First-principles data

| formula | symmetry | case | functional | remark | result | expt. |
|---|---|---|---|---|---|---|
| cubic CoGaAl | No. 216 | - | DFT (PBEsol) | - | theoretical density 5.844 g/cm^3; ⟨d_NN⟩ 2.431 Å; a 5.613 Å; ⟨d_NN⟩ (Co site, 8-fold coordination) 2.431 Å | - |
| trigonal ordered Ta0.5Nb0.5C | No. 164 | - | DFT (PBEsol) | - | theoretical density 11.00 g/cm^3; ⟨d_NN⟩ 2.209 Å; a 3.120 Å; cell length c 10.66 Å; ⟨d_NN⟩ (C site, 6-fold coordination) 2.243 Å | - |
| tetragonal K3TaO8 | No. 121 | - | DFT (PBEsol) | - | theoretical density 3.936 g/cm^3; ⟨d_NN⟩ 1.840 Å; a 6.796 Å; cell length c 7.788 Å; average first-shell bond length around the K site 2.913 Å | a = 6.8 Å (powder X-ray diffraction) |
| monoclinic Pb4MgS4Se | No. 8 | - | DFT (PBEsol) | - | theoretical density 7.152 g/cm^3; ⟨d_NN⟩ 2.789 Å; a 13.68 Å; b-axis lattice constant 4.104 Å; cell length c 10.11 Å; conventional unit cell angle β 119.8 degrees | - |
| Pb3Ge5 | Cm | - | DFT (PBE) | - | theoretical density 6.644 g/cm^3; ⟨d_NN⟩ 2.606 Å; a 16.45 Å; b-axis lattice constant 4.407 Å; cell length c 7.643 Å; conventional unit cell angle β 117.3 degrees | - |
| trigonal Sn2PbSeTe2 | No. 156 | - | DFT (r2SCAN) | - | theoretical density 6.865 g/cm^3; a 4.458 Å; ⟨d_NN⟩ (Pb site, 6-fold coordination) 3.181 Å | - |
| TeBr2 | P42/mnm | - | r²SCAN+D3(BJ) | - | theoretical density 3.756 g/cm^3; ⟨d_NN⟩ 2.781 Å; a 8.116 Å; cell length c 3.858 Å; ⟨d_NN⟩ (Br site, 2-fold coordination) 2.781 Å | TeBr2 (phase not stated): density 5.24 g/cm³ |
| orthorhombic ThO2 | No. 62 | - | DFT (r2SCAN) | - | theoretical density 10.64 g/cm^3; ⟨d_NN⟩ 2.335 Å; a 6.156 Å; b-axis lattice constant 3.765 Å; cell length c 7.109 Å; closest interatomic contact involving thorium 2.321 Å | ThO2 (fluorite, Fm-3m): density 10 g/cm³ (theoretical density) |
| AuCuO2 | R-3m | - | DFT (r2SCAN) | - | theoretical density 8.529 g/cm^3; ⟨d_NN⟩ 1.898 Å; a 3.488 Å; cell length c 16.21 Å; ⟨d_NN⟩ (Au site, 6-fold coordination) 2.209 Å | - |
| orthorhombic SrTaP2I | No. 46 | - | DFT (PBEsol) | - | theoretical density 5.805 g/cm^3; ⟨d_NN⟩ 2.627 Å; a 9.445 Å; b-axis lattice constant 7.348 Å; cell length c 7.542 Å; ⟨d_NN⟩ (I site, 4-fold coordination) 3.221 Å | - |
| trigonal ordered Mg0.25Cd0.25Zn0.5O | No. 156 | P3m1 ordering, 30% unlike pairs | DFT (PBE) | - | theoretical density 5.126 g/cm^3; ⟨d_NN⟩ 2.017 Å; a 3.362 Å; cell length c 21.94 Å | - |
| trigonal GaBNAs | No. 156 | - | rev-vdW-DF2 | - | theoretical density 4.945 g/cm^3; ⟨d_NN⟩ 2.094 Å; a 2.655 Å; cell length c 9.324 Å; ⟨d_NN⟩ (Ga site, 9-fold coordination) 2.738 Å | - |
| trigonal Sn3Si2C3 | No. 156 | - | rev-vdW-DF2 | - | theoretical density 5.561 g/cm^3; ⟨d_NN⟩ 2.003 Å; a 3.215 Å; cell length c 14.96 Å; average first-shell bond length around the Sn site 2.312 Å | - |
| trigonal Co3Ni4Sn4 | No. 156 | - | DFT (PBEsol) | - | theoretical density 9.513 g/cm^3; ⟨d_NN⟩ 2.477 Å; a 4.184 Å; cell length c 10.20 Å; average first-shell bond length around the Sn site 2.645 Å | - |
| hexagonal CrPb | No. 194 | - | DFT (PBE) | not the ground state | theoretical density 9.148 g/cm^3; ⟨d_NN⟩ 2.890 Å; a 4.332 Å; cell length c 5.790 Å; ⟨d_NN⟩ (Pb site, 6-fold coordination) 2.890 Å | - |
| rhombohedral CdSiP2 | No. 160 | - | rev-vdW-DF2 | - | theoretical density 3.801 g/cm^3; ⟨d_NN⟩ 2.307 Å; a 3.942 Å; cell length c 19.72 Å; ⟨d_NN⟩ (Cd site, 3-fold coordination) 2.470 Å | CdSiP2 (chalcopyrite, I-42d): density 4 g/cm³ |
| orthorhombic Fe2PtPdNi4 | No. 47 | - | DFT (PBEsol) | - | theoretical density 11.32 g/cm^3; ⟨d_NN⟩ 2.492 Å; a 3.678 Å; b-axis lattice constant 3.689 Å; cell length c 7.007 Å; ⟨d_NN⟩ (Pt site, 12-fold coordination) 2.620 Å | - |
| tetragonal Pb2GaBiO6 | No. 123 | - | DFT (PBEsol) | - | theoretical density 9.721 g/cm^3; ⟨d_NN⟩ 2.138 Å; a 4.077 Å; cell length c 8.108 Å; ⟨d_NN⟩ (Bi site, 6-fold coordination) 2.060 Å | - |
| Ge7C | Cm | - | DFT (PBEsol) | - | theoretical density 5.468 g/cm^3; ⟨d_NN⟩ 2.232 Å; a 14.14 Å; b-axis lattice constant 3.817 Å; cell length c 6.576 Å; conventional unit cell angle β 117.0 degrees | - |
| hexagonal HfTiAl3C4 | No. 187 | - | DFT (PBEsol) | - | theoretical density 5.888 g/cm^3; ⟨d_NN⟩ 2.064 Å; a 3.277 Å; cell length c 21.55 Å; ⟨d_NN⟩ (Ti site, 6-fold coordination) 2.281 Å | - |
| monoclinic Co3In2Bi2 | No. 12 | - | DFT (r2SCAN) | - | theoretical density 9.956 g/cm^3; ⟨d_NN⟩ 2.543 Å; a 12.82 Å; b-axis lattice constant 4.071 Å; cell length c 5.489 Å; conventional unit cell angle β 106.2 degrees | - |
| rhombohedral GaSb3Se4Te2 | No. 160 | - | PBE+D3(BJ) | - | theoretical density 6.314 g/cm^3; ⟨d_NN⟩ 2.839 Å; a 4.024 Å; cell length c 56.60 Å; ⟨d_NN⟩ (Ga site, 6-fold coordination) 2.721 Å | - |
| monoclinic ordered Si0.25Sn0.25Ge0.5O2 | No. 10 | - | DFT (PBEsol) | - | theoretical density 6.000 g/cm^3; ⟨d_NN⟩ 1.867 Å; a 4.424 Å; b-axis lattice constant 2.924 Å; cell length c 8.989 Å; conventional unit cell angle β 90.21 degrees | - |
| cubic AlB3P4 | No. 215 | - | DFT (LDA) | - | theoretical density 2.823 g/cm^3; ⟨d_NN⟩ 2.040 Å; a 4.760 Å; ⟨d_NN⟩ (B site, 4-fold coordination) 2.014 Å | - |